ordered AuTe0.5Se0.5 (space group Cmc2_1); GGA-PBEsol; volume 24.7 Å³/atom
W2SSe3 (space group P-1); rVV10; volume 21.7 Å³/atom
Ca2ScNbO6 (space group Fm-3m); MACE-MPA-0 (machine-learned potential); volume 13.3 Å³/atom
wurtzite zinc oxide, -1% uniaxial deformation along [11-20]; Tersoff (force field); volume 11.7 Å³/atom [experiment: unstrained ZnO (P63mc): volume = 11.80 Å³/atom (diffraction)]
Te4Sb3AsSe2 (space group Cm); HSE06+D3(BJ); volume 27.6 Å³/atom
WMo3C4 (space group P-6m2); BEEF-vdW; volume 10.5 Å³/atom
YbPdAu4 (space group F-43m); GGA-PBEsol; volume 18.6 Å³/atom
InBiTe2 (space group R-3m); r²SCAN; volume 33.7 Å³/atom
In4AsPSb2 (space group I-4); r2SCAN+D3(BJ)-ATM; volume 30.5 Å³/atom
CdAs2 (cadmium diarsenide) (space group I4_122), at p = 1.5 GPa; AM05; volume 24.0 Å³/atom
MoSbBi (space group I4/mmm); HSE06+D3(BJ); volume 22.9 Å³/atom
AgLaSrGe (space group F-43m); vdW-DF-cx; volume 26.9 Å³/atom
ordered Ba2GeSe0.5S3.5 (space group P1); HSE; volume 28.7 Å³/atom
Ti2Zr3VN6 (space group P-3m1); GGA-PBEsol; volume 10.4 Å³/atom
NaK2SbS2Se2 (space group Fmm2); r²SCAN; volume 28.6 Å³/atom
CuNi2Sb (space group Fm-3m); GGA-PBEsol; volume 12.8 Å³/atom
Tl3SbS3 (space group R3m); MS0; volume 29.5 Å³/atom
Mg2SrSb2 (space group P-3m1); GGA-PBEsol; volume 29.6 Å³/atom [experiment: volume = 29.96 Å³/atom (diffraction)]
In4N2AsSb (space group Pmm2); HSE; volume 22.4 Å³/atom
HgCa2NSb (space group P4/mmm); PET-OMAD-S (machine-learned potential); volume 21.1 Å³/atom
theta-tantalum nitride (space group P-6m2); PET-MAD-S 1.6 (machine-learned potential); volume 10.7 Å³/atom [experiment: volume = 10.78 Å³/atom (diffraction)]
AlIn4N2Sb3 (space group R3m); GGA-PBEsol; volume 24.8 Å³/atom
In4AgCu (space group P4/mmm); HSE; volume 22.8 Å³/atom
Ca2AgZn (space group P4/mmm); HSEsol; volume 24.8 Å³/atom